Calculated properties

HfIrAuIn [F-43m]; LDA; mean density of states in a window of roughly ±0.2 eV centred on EF: 0.562 states/eV per atom; mean Fermi velocity ⟨vF⟩: 5.393 10⁵ m/s
LaNbO4 [F-43m]; HSE06; lowest zone-center optical phonon frequency (negative if imaginary): 50.96 cm-1
LuScAu2O6 [P2/m]; PBEsol; atomic volume: 13.3 Å³/atom
Cs4Cu2AuAg [Pmm2]; MACE-MPA-0 (machine-learned potential); incompressibility: 11 GPa
CeSnO4 [P4/mmm], ε_biax = -4.5% in the (001) plane; HSE06 (remark: doubtful; without LO-TO splitting); ω_max(Γ): 671 cm-1
KNa2SbO4 [I-42m]; HLE17 (remark: doubtful); hole effective mass mh* harmonically averaged over directions: 6.064 m_e
Nb5Fe [P4/mmm], -0.8% biaxial strain in the (001) plane; r2SCAN; unit-cell parameter a: 3.217 Å; cell parameter along the c axis: 9.761 Å; crystallographic density Dx: 8.556 g/cm³; mean nearest-neighbour (NN) spacing: 2.774 Å; minimum first-shell distance around Fe: 2.725 Å; longest Fe–neighbour distance in the first coordination sphere: 2.725 Å
Fe3GaPb2 [P6/mmm]; PBEsol; mean density of states in a window of roughly ±0.4 eV centred on EF: 0.590 states/eV per atom; polycrystalline shear modulus in the Voigt-Reuss-Hill approximation: 46.98 GPa; Young's modulus E in the Hill approximation: 123.0 GPa; c11: 192.1 GPa; c12: 104.8 GPa; c13: 45.86 GPa
BaSrHgSb2 [Cmc2_1]; r2SCAN0+SOC; calculated band gap: 1.13 eV
WTaGe2Si2 [Amm2]; PET-OMat-S (machine-learned potential); lowest zone-center optical phonon frequency (negative if imaginary): 115.0 cm-1
Sc3As2S [Immm], under 20 GPa; r2SCAN+D3(BJ); mean density of states in a window of roughly ±0.2 eV centred on EF: 0.240 states/eV per atom
Pt5InP [P4/mmm]; PBEsol (remark: without LO-TO splitting); ω_max(Γ): 349 cm-1
AgGeSeF [P4/nmm]; N12 (remark: doubtful); me*: 0.33 m_e
SrMgZnGa2 [I-4m2]; r2SCAN; unit-cell parameter a: 4.399 Å; cell parameter along the c axis: 11.32 Å; crystallographic density Dx: 4.804 g/cm³; mean nearest-neighbour (NN) spacing: 2.765 Å; minimum first-shell distance around Mg: 2.697 Å; longest Mg–neighbour distance in the first coordination sphere: 2.697 Å
YHfGe [P4/nmm]; vdW-DF-cx; atomic volume: 22.2 Å³/atom
ordered In0.2Al0.8N [R-3m]; PET-OMat-S+D3(BJ) (machine-learned potential); incompressibility: 261 GPa
Li3Zr3PdPt2Ga3 [Imm2]; PBEsol (remark: doubtful); hole effective mass mh* harmonically averaged over directions: 0.794 m_e
ordered MgSe0.5S1.5 [Pm]; r2SCAN+D4 (remark: doubtful: it includes the strain energy of another functional's geometry); enthalpy of mixing ΔH_mix from the R-3m end members MgSe2 and MgS2: 15.83 meV per atom
HfZrSbN [P-6m2]; LAK; formation energy: -1.03 eV per atom
α-cristobalite silica; PBEsol; atomic volume: 14.9 Å³/atom; vs experimental value: volume 14.35 Å³/atom (diffraction)
ZnCdSn2P3As [P1]; PBEsol; atomic volume: 24.3 Å³/atom
Mg2YFe2 [I4/mmm]; HSE06; mean density of states in a window of roughly ±0.2 eV centred on EF: 0.558 states/eV per atom; spin polarization near the Fermi level: -10.48 %; max. atomic spin moment ms: 3.052 μ_B
KNaLi2Be4P4 [C2/m]; r2SCAN; formation energy: -0.59 eV per atom
Fr2Ga2Sb2O [C2/m]; PBEsol; calculated band gap: 0.22 eV